How well do first-principles methods describe samsonite (Ag4MnSb2S6)?

Density
- expt.: 5.51 g/cm³ (samsonite, directly measured on mineral)
- expt.: 5.56 g/cm³ (samsonite, single crystal, calculated from X-ray cell)
- expt.: 5.5 g/cm³ (samsonite, calculated from X-ray cell)
- calculated, DFT (r2SCAN): 5.42 g/cm³

Volume
- expt.: 21.57 Å³/atom (300 K, diffraction)
- calculated, DFT (r2SCAN): 21.72 Å³/atom